DFT results

Calculations on trigonal Au1 Co1 Sn2 [P-3m1] (cell parameters taken from CoCuSn2) with r2SCAN yield a computed band gap of 0.00 eV.
Calculations on orthorhombic Ca2 Cd1 Ge1 O5 [Pmm2] with MACE-MPA-0 (machine-learned potential) yield a lowest optical phonon at the zone centre (negative if imaginary) of -26.87 cm⁻¹.
With LDA, we obtain for trigonal Co7 Ir3 [P3m1] (at a pressure of 5 GPa) a net magnetic moment of 1.09 μB/atom.
Calculations on tetragonal O5 Sn1 W1 [I4mm] with PBEsol yield a volume of 18.7 Å³/atom.
With GW (G0W0 from PBE), we obtain for GaAlAsP [Pmm2] (at 1.5 GPa) (remark: doubtful: the result may have an error that comes from the set-up or the analysis) a computed band gap of 1.78 eV.
With PET-OMAD-S (machine-learned potential), we obtain for tetragonal ordered AlP0.25As0.75 [I-42m] an elastic constant C44 of 49.12 GPa, a Poisson's ratio (Hill average) of 0.276, a Vickers hardness (empirical estimate) of 5.626 GPa, a longitudinal speed of sound in a polycrystal of 5.959 km/s, a transverse speed of sound in a polycrystal of 3.313 km/s and an elastic Debye temperature of 390.6 K.
Calculations on Mo2S3Te [Imm2] with PET-MAD-S 1.6 (machine-learned potential) (remark: doubtful: it includes the strain energy of another functional's geometry) yield a formation energy of -0.79 eV/atom.
Calculations on a 2D form of ordered InSe0.5S0.5 with PBE (remark: doubtful) yield an electron affinity of 4.90 eV.
Calculations on CdZn2SeTe2 [P3m1] with Stillinger-Weber (force field) yield a shear modulus (Hill average) of 23.55 GPa, a Young's modulus (Hill average) of 61.88 GPa, an elastic constant C11 of 83.77 GPa, an elastic constant C12 of 38.97 GPa, an elastic constant C13 of 38.55 GPa and an elastic constant C33 of 100.4 GPa.
Calculations on monoclinic Cd1 O3 Sn1 [C2/m] (-1.2% uniaxial deformation along [010]) with r2SCAN yield a volume of 13.6 Å³/atom.
With LDA, we obtain for TaPBr [P-6m2] a lowest optical phonon at the zone centre (negative if imaginary) of 31.47 cm⁻¹.
Calculations on rhombohedral N5 Ru3 Zr2 [R-3m] with revPBE yield a density of states within about 0.2 eV of the Fermi level of 0.377 states/eV per atom.
With PET-OMAD-S (machine-learned potential), we obtain for trigonal Hf1 Mo2 N3 [P-3m1] a volume of 10.4 Å³/atom.
With PBE, we obtain for cubic Co1 Fe7 [Im-3m] a formation energy of -0.02 eV/atom.
With PBE, we obtain for ZnSnF6 [Pm] (-3% biaxial strain in the (100) plane) a longest distance from Zn to its first shell of neighbours of 2.078 Å and a strain normal to the (100) plane of 1.003 %.
Calculations on orthorhombic Hf2 O8 V1 Zr1 [Cmmm] with r2SCAN+rVV10 yield a computed band gap of 0.47 eV.
Calculations on orthorhombic Ag2 Al6 Co2 Cu1 Ni1 [Pmm2] with LDA yield a net magnetic moment of 0.02 μB/atom.
With PBEsol, we obtain for delafossite CuTaN2 [R-3m] (biaxial ε_∥ = -1.2%, (0001) plane) an energy relative to the unstrained cell of 5.134 meV/atom and a mean in-plane stress, positive in tension of -5.011 GPa.
With r2SCAN, we obtain for monoclinic Mo2 Se1 Te7 W2 [Pm] (remark: doubtful: it includes the strain energy of another functional's geometry) a formation energy of -0.23 eV/atom.
With SevenNet-0+D3(BJ) (machine-learned potential), we obtain for Al3As2Sb [P3m1] a bulk modulus of 63 GPa.
Calculations on Cs2AgSbBr6 double perovskite with PBEsol yield a volume of 34.0 Å³/atom.
Calculations on α-quartz SiO2 [P3221] (+2.4% biaxial strain in the (10-10) plane) with PBE (remark: doubtful) yield a computed smallest direct gap of 5.756 eV. Experiment gives unstrained SiO2 (P42/mnm) an optical gap of 8.75 eV (single crystal, 290 K, optical absorption threshold).
With GFN1-xTB (tight binding), we obtain for SiGe [P63/mmc] a volume of 18.6 Å³/atom.
With PBE+D3(BJ), we obtain for hexagonal Se4 Ta1 W1 [P-6m2] a volume of 20.6 Å³/atom.